DFT results

## MgSiO₃ [R3̄c]
MACE-MPA-0+D3(BJ) (machine-learned potential) results
remark: without LO-TO splitting
highest zone-center phonon frequency: 1029 cm-1
experiment: MgSiO3 (R-3): highest zone-centre phonon = 802 cm⁻¹ (powder, 293 K, Raman spectroscopy)

## Ruddlesden-Popper Sr2TiO4 [I4/mmm], -1% uniaxial strain along [001]
PBEsol results
remark: without LO-TO splitting
highest zone-center phonon frequency: 574 cm-1
experiment: unstrained Sr2TiO4 (I4/mmm): highest zone-centre phonon = 578 cm⁻¹ (powder, Raman)